Computed values

formula, space group, case, experimental value, method, cell volume per atom [Å³/atom]
GdTaO4, P2/c, +1% biaxial strain in the (001) plane, unstrained GdTaO4 (P2/c): volume 12.61 Å³/atom (diffraction), HSE06 hybrid DFT, 13
barium calcium copper germanide (BaCaCuGe), "R3m, rhombohedral", -, -, r²SCAN+rVV10, 32